First-principles data

At the HSE06 hybrid DFT level, HfFeNiSi2 (I-4m2, tetragonal) shows an E_form of -0.49 eV atom⁻¹. At the PET-OMat-S (machine-learned potential) level, CoNiCuIn (Pmmm, orthorhombic) shows a volume of 13.3 Å^3/atom. According to r2SCAN meta-GGA, Nb2Al (I4/mmm, tetragonal) has a D(E) averaged from about 0.2 eV below to about 0.2 eV above EF of 1.018 states/eV per atom and an average Fermi velocity of 2.826 10⁵ m/s. Measurements on unstrained Sn2S3 (Pnma) find a band gap of 1.1 eV (single crystal, XPS and inverse photoemission). At the DD-RSH-CAM+SOC level, ottemannite Sn2S3 (Pnma) (-0.5% biaxial strain in the (001) plane) shows a calculated band gap of 1.33 eV.